DFT results

According to DFT-PBE, C5 Ta4 W1 (R3̄m) (-0.75% biaxial strain in the (0001) plane) has an atomic volume of 11.0 A^3/atom.
According to DFT-PBE, Ti3NiSi4 (Pm) (+0.75% uniaxial strain along [001]) has an atomic volume of 14.3 A^3/atom.
At the DFT-PBE level, Zr2SnSiO8 (I-4m2) shows an atomic volume of 12.4 A^3/atom.
At the DFT-PBE level, TaVO5 (Pmn21) shows an atomic volume of 13.3 A^3/atom. Measurements on TaVO5 (Pnma) find a volume of 16.19 Å³/atom (diffraction).
According to rigid-ion Morse (force field), Mg4GeSiO8 (P3m1) (+1.6% uniaxial strain along [0001]) has an atomic volume of 11.2 A^3/atom.
At the PET-OMat-S (machine-learned potential) level, Hf2 In1 K1 Se6 (Amm2) (at 2 GPa) (remark: doubtful: the cell's symmetry or starting geometry may have kept it from a lower structure) shows an atomic volume of 28.2 A^3/atom.
According to DFT-PBEsol, rutile TiO₂ (+1% biaxial strain in the (001) plane) has an atomic volume of 10.5 A^3/atom. Measurements on unstrained TiO2 (P42/mnm) find a volume of 10.39 Å³/atom (300 K, diffraction).
According to MACE-MPA-0 (machine-learned potential), O6 Pb1 Ru2 Sr1 (Pmma) (Pmma order with 33% unlike pairs) has an atomic volume of 12.7 A^3/atom.
According to PET-OMat-S (machine-learned potential), Au3 Ge4 Pd1 Sr2 (Ibam) (Ibam order with 50% unlike pairs) has an atomic volume of 21.7 A^3/atom.
According to DFT-PBE, Al3 C1 Ni9 (P4/mmm) (at 6 GPa) has an atomic volume of 10.8 A^3/atom.
According to DFT-r2SCAN, C4 Nb3 Ti3 (P3m1) has an atomic volume of 12.8 A^3/atom.
At the DFT-PBEsol level, Hf1 N4 Sr2 Zr1 (C2/m) (+1.5% uniaxial strain along [100]) shows an atomic volume of 14.3 A^3/atom.
According to rev-vdW-DF2, MgSnSe2 (P4mm) has an atomic volume of 27.3 A^3/atom.
At the DFT-PBE level, Ba2 O6 Pb1 Ti1 (P4/mmm) shows an atomic volume of 14.7 A^3/atom.
At the GFN1-xTB (tight binding) level, ordered Ga₀.₅Al₀.₅P (P4̄m2) shows an atomic volume of 21.9 A^3/atom.
At the DFT-PBE level, As1 Ni1 Ta1 (Pnma) shows an atomic volume of 14.3 A^3/atom.
At the DFT-PBEsol level, AlN (F-43m) shows an atomic volume of 10.5 A^3/atom. In the lab, AlN (P63mc) shows a volume of 10.43 Å³/atom (diffraction).
At the PET-OMat-S (machine-learned potential) level, Ti2ZrCN2 (P3m1) shows an atomic volume of 10.7 A^3/atom.
According to DFT-PBEsol, ordered Mg₀.₅Zn₀.₅Te (P3m1) has an atomic volume of 30.6 A^3/atom.
According to DFT-r2SCAN, Nb1 O4 V1 (Cmmm) has an atomic volume of 11.0 A^3/atom.
According to SevenNet-0+D3(BJ) (machine-learned potential), Cd2 F6 Hg1 (C2/c) has an atomic volume of 13.8 A^3/atom.
At the DFT-r2SCAN level, B2 RuAl (Pm3̄m) (+2.4% biaxial strain in the (001) plane) shows an atomic volume of 13.6 A^3/atom. Measurements on unstrained RuAl (Pm-3m) find a volume of 13.39 Å³/atom (diffraction).
According to DFT-r2SCAN, Ge1 O2 (Pccn) (+3% biaxial strain in the (001) plane) has an atomic volume of 16.3 A^3/atom. In experiments on unstrained Ge1 O2 (P42/mnm), the volume is 9.23 Å³/atom (diffraction).
According to DFT-r2SCAN, Hf1 O8 Ti1 W2 (P2/m) (-1.2% biaxial strain in the (001) plane) has an atomic volume of 11.3 A^3/atom.
According to DFT-r2SCAN, TlSbO3 (R-3) has an atomic volume of 18.1 A^3/atom. As measured, TlSbO3 (P6322) has a volume of 17.40 Å³/atom (diffraction).
At the DFT-PBEsol level, Hf1 O8 Ti2 Zr1 (P2) shows an atomic volume of 11.2 A^3/atom.
At the SevenNet-0 (machine-learned potential) level, Ag1 Au2 In1 (F4̄3m) shows an atomic volume of 19.1 A^3/atom.
According to SevenNet-0 (machine-learned potential), Cd2 Te3 Zn1 (Cmc2₁) (+2% biaxial strain in the (010) plane) has an atomic volume of 34.6 A^3/atom.
At the vdW-DF-C09 level, TaS2 (R-3m) shows an atomic volume of 18.5 A^3/atom. As measured, TaS2 (Fmm2) has a volume of 35.06 Å³/atom (diffraction).
According to PET-OMat-S (machine-learned potential), Al7 Cu3 Ni2 Ru2 (P4mm) has an atomic volume of 13.0 A^3/atom.
At the DFT-PBEsol level, CoAgIn5Sn (P4mm) (at 1.5 GPa) shows an atomic volume of 20.9 A^3/atom.
According to PET-OMAD-S+D3(BJ) (machine-learned potential), LaAgOS (P3m1) (at 1.5 GPa) has an atomic volume of 20.3 A^3/atom. In the lab, LaAgOS (P4/nmm) at ambient pressure shows a volume of 18.74 Å³/atom (diffraction).